BiLaCaSrO₆ (#7)
functional: r²SCAN
electronic part of the relative permittivity (ε_el): 4.16
lowest optical phonon frequency at Γ: 69 cm⁻¹
ω_max(Γ) with LO–TO splitting: 618 cm⁻¹
average frequency ω_avg of the polar lattice vibrations: 140 cm⁻¹

Dy₁₂Ge₅S₂₈ (#1)
functional: HSE
electronic part of the relative permittivity (ε_el): 6.59

YF3 (P-3c1)
functional: r2SCAN0
electronic part of the relative permittivity (ε_el): 2.48
lowest optical phonon frequency at Γ: 28 cm⁻¹
ω_max(Γ) with LO–TO splitting: 517 cm⁻¹
expt.: YF3 (Pnma): electronic permittivity 2.453 (along c, 295 K, polarized infrared reflectance)

Ti₃Pb₂O₈ (#11)
functional: r2SCANh
electronic part of the relative permittivity (ε_el): 4.88
lowest optical phonon frequency at Γ: 21 cm⁻¹
ω_max(Γ) with LO–TO splitting: 976 cm⁻¹

Pb4ZrTi3O12 (I4mm)
functional: r2SCANh
electronic part of the relative permittivity (ε_el): 5.58
lowest optical phonon frequency at Γ: 50 cm⁻¹
ω_max(Γ) with LO–TO splitting: 858 cm⁻¹

pyrochlore Hf₂La₂O₇ (#227)
functional: GGA-PBEsol
electronic part of the relative permittivity (ε_el): 4.71
lowest optical phonon frequency at Γ: 53 cm⁻¹
ω_max(Γ) with LO–TO splitting: 747 cm⁻¹
average frequency ω_avg of the polar lattice vibrations: 169 cm⁻¹

Nb₂ZrZnO₈ (#3)
functional: HSE
electronic part of the relative permittivity (ε_el): 4.70
lowest optical phonon frequency at Γ: 109 cm⁻¹
ω_max(Γ) with LO–TO splitting: 863 cm⁻¹

Rb2AgLuF6 (I4/m)
functional: HSE
electronic part of the relative permittivity (ε_el): 2.14
lowest optical phonon frequency at Γ: -25 cm⁻¹
ω_max(Γ) with LO–TO splitting: 493 cm⁻¹

(CH₈N₅)(C₄N₅) (#4)
functional: r²SCAN
electronic part of the relative permittivity (ε_el): 2.53
lowest optical phonon frequency at Γ: 25 cm⁻¹
ω_max(Γ) with LO–TO splitting: 3647 cm⁻¹
average frequency ω_avg of the polar lattice vibrations: 102 cm⁻¹

MnNiAg₂O₄ (#13)
functional: HSE06, on the structure from r2SCAN+U
electronic part of the relative permittivity (ε_el): 6.92

TaAg₃Te₄ (#215)
functional: r²SCAN
electronic part of the relative permittivity (ε_el): 6.73

TaDyCa₂O₆ (#14)
functional: r2SCANh
electronic part of the relative permittivity (ε_el): 3.91
lowest optical phonon frequency at Γ: 73 cm⁻¹
ω_max(Γ) with LO–TO splitting: 804 cm⁻¹

Bi₄O₇ (#2)
functional: r2SCANh
electronic part of the relative permittivity (ε_el): 5.59
lowest optical phonon frequency at Γ: 51 cm⁻¹
ω_max(Γ) with LO–TO splitting: 678 cm⁻¹

Zn₅SeS₄ (#119)
functional: r2SCANh
electronic part of the relative permittivity (ε_el): 5.34
lowest optical phonon frequency at Γ: 63 cm⁻¹
ω_max(Γ) with LO–TO splitting: 340 cm⁻¹

VMg₂N₃ (#36)
functional: r²SCAN
electronic part of the relative permittivity (ε_el): 5.69
lowest optical phonon frequency at Γ: 202 cm⁻¹
ω_max(Γ) with LO–TO splitting: 928 cm⁻¹
average frequency ω_avg of the polar lattice vibrations: 435 cm⁻¹
lattice contribution to the static permittivity: 6.19

Bi2WO6 (Pca21)
functional: GGA-PBEsol
electronic part of the relative permittivity (ε_el): 6.41
lowest optical phonon frequency at Γ: 34 cm⁻¹
ω_max(Γ) with LO–TO splitting: 963 cm⁻¹
average frequency ω_avg of the polar lattice vibrations: 88 cm⁻¹

ZnAl2O4 (R-3)
functional: r2SCAN0
electronic part of the relative permittivity (ε_el): 2.63
lowest optical phonon frequency at Γ: 96 cm⁻¹
ω_max(Γ) with LO–TO splitting: 951 cm⁻¹

chalcopyrite CuBSe2 (I-42d)
functional: r2SCANh
electronic part of the relative permittivity (ε_el): 8.05
lowest optical phonon frequency at Γ: 78 cm⁻¹
ω_max(Γ) with LO–TO splitting: 613 cm⁻¹

tetragonal zircon VBiO₄
functional: HSE
electronic part of the relative permittivity (ε_el): 4.95
lowest optical phonon frequency at Γ: 56 cm⁻¹
ω_max(Γ) with LO–TO splitting: 952 cm⁻¹

pseudobrookite TiFe₂O₅
functional: HSE06, on the structure from r2SCAN+U
electronic part of the relative permittivity (ε_el): 5.18

chalcopyrite AlLiTe₂
functional: HSE
electronic part of the relative permittivity (ε_el): 5.52
lowest optical phonon frequency at Γ: 54 cm⁻¹
ω_max(Γ) with LO–TO splitting: 355 cm⁻¹

K₃B₅O₁₀H₂ (#43)
functional: r2SCANh
electronic part of the relative permittivity (ε_el): 2.21
lowest optical phonon frequency at Γ: 41 cm⁻¹
ω_max(Γ) with LO–TO splitting: 2210 cm⁻¹

WMg₃O₆ (#148)
functional: r2SCAN+U
electronic part of the relative permittivity (ε_el): 3.75
wavenumber of the softest optical phonon: 101 cm⁻¹
ω_max(Γ) with LO–TO splitting: 862 cm⁻¹

GaZn₂CuTe₄ (#121)
functional: HSEsol
electronic part of the relative permittivity (ε_el): 8.43
lowest optical phonon frequency at Γ: 58 cm⁻¹
ω_max(Γ) with LO–TO splitting: 223 cm⁻¹

Al₂MgO₄ spinel
functional: r²SCAN
electronic part of the relative permittivity (ε_el): 2.90
wavenumber of the softest optical phonon: 266 cm⁻¹
ω_max(Γ) with LO–TO splitting: 857 cm⁻¹
inverse effective dielectric constant (1/ε_∞ − 1/ε_0): 0.218
expt.: electronic permittivity 2.77 (300 K, infrared reflectance)

wulfenite (PbMoO4) (I41/a)
functional: r2SCANh
electronic part of the relative permittivity (ε_el): 4.67
lowest optical phonon frequency at Γ: 59 cm⁻¹
ω_max(Γ) with LO–TO splitting: 913 cm⁻¹

stannite CuZn2InS4 (I-42m)
functional: r²SCAN
electronic part of the relative permittivity (ε_el): 6.57
lowest optical phonon frequency at Γ: 83 cm⁻¹
ω_max(Γ) with LO–TO splitting: 352 cm⁻¹
average frequency ω_avg of the polar lattice vibrations: 232 cm⁻¹

NbDyO₄ (#141)
functional: r²SCAN
electronic part of the relative permittivity (ε_el): 3.79
lowest optical phonon frequency at Γ: 86 cm⁻¹
ω_max(Γ) with LO–TO splitting: 912 cm⁻¹
average frequency ω_avg of the polar lattice vibrations: 183 cm⁻¹

Sn₂Ca₃O₇ (#36)
functional: r2SCANh
electronic part of the relative permittivity (ε_el): 3.57
lowest optical phonon frequency at Γ: 98 cm⁻¹
ω_max(Γ) with LO–TO splitting: 732 cm⁻¹

MgZrO3 (R3c)
functional: HSE
electronic part of the relative permittivity (ε_el): 3.81
lowest optical phonon frequency at Γ: 198 cm⁻¹
ω_max(Γ) with LO–TO splitting: 765 cm⁻¹

Ag₂S (#63)
functional: HSEsol
electronic part of the relative permittivity (ε_el): 7.28
lowest optical phonon frequency at Γ: 32 cm⁻¹
ω_max(Γ) with LO–TO splitting: 330 cm⁻¹

V₂Ti₂O₇ (#2)
functional: HSE06, on the structure from r2SCAN
electronic part of the relative permittivity (ε_el): 5.64